First-principles data

HSEsol gives PbBr2 [P-3m1] a formation energy from the elements of -0.96 eV atom⁻¹. Experimentally, PbBr2 (Pnma) has a formation enthalpy of -278.7 kJ/mol (standard enthalpy quoted from a thermochemical table).
HSE predicts that Br1 Cl5 Pd3 [P1, No. 1] has a calculated smallest valence-to-conduction band separation at the same k-point of 2.06 eV.
r2SCAN+U predicts that TiVO3 [R-3] has a formation energy from the elements of -2.90 eV atom⁻¹.
HSE gives Cl3 Hg1 Rb1 [Pm-3m, No. 221] a calculated smallest valence-to-conduction band separation at the same k-point of 2.19 eV and a calculated band-gap energy (incl. SOC) of 0.45 eV.
r²SCAN predicts that Mn1 Si1 Yb1 [P4/nmm, No. 129] has a ρ_calc of 7.28 g/cm3, a ΔE vs. competing phases of -52 meV per atom, a cohesive energy of 3.88 eV atom⁻¹ and a DOS at the Fermi level of 0.51 per eV per atom.
r²SCAN gives bismuth trichloride (BiCl3) [Pnma, No. 62] an ε∞ of 4.50.
r²SCAN gives O7 Pb2 Rb4 Ti3 [P-1, No. 2] a ρ_calc of 4.44 g/cm3, a ΔE vs. competing phases of 40 meV per atom and a cohesive energy of 4.98 eV atom⁻¹.
HSE gives AcBr3 [P63/m] a calculated electronic band gap of 5.17 eV.
r²SCAN gives Li2BaGe2 [I4/mmm] a ρ_calc of 4.24 g/cm3, a cohesive energy of 3.09 eV atom⁻¹ and a DOS at the Fermi level of 0.51 per eV per atom.
HSE gives K2SiF6 [P-3m1] a calculated smallest valence-to-conduction band separation at the same k-point of 9.69 eV, a ρ_calc of 2.90 g/cm3 and a ΔE vs. competing phases of 12 meV per atom. Experimentally, K2SiF6 (Fm-3m) has an optical gap of 9.6 eV (powder, 7.3 K, exciton peak in synchrotron VUV luminescence excitation spectrum). Experimentally, K2SiF6 (hieratite, Fm-3m) has a density of 2.719 g/cm³ (from X-ray cell).
r²SCAN gives Pd1 Rb2 Sb2 [Cmcm, No. 63] an atomic volume of 36.2 A^3/atom.
r²SCAN gives Na2 O1 Sb2 Ti2 [I4/mmm, No. 139] a maximum magnetic moment on an individual atom of 0.57 μB, a magnetization of 0.00 T, a magnitude of the spin polarization at the Fermi level of 0.0 % and an energy by which FM order is favored over the best competing order of -27.7 meV per magnetic atom.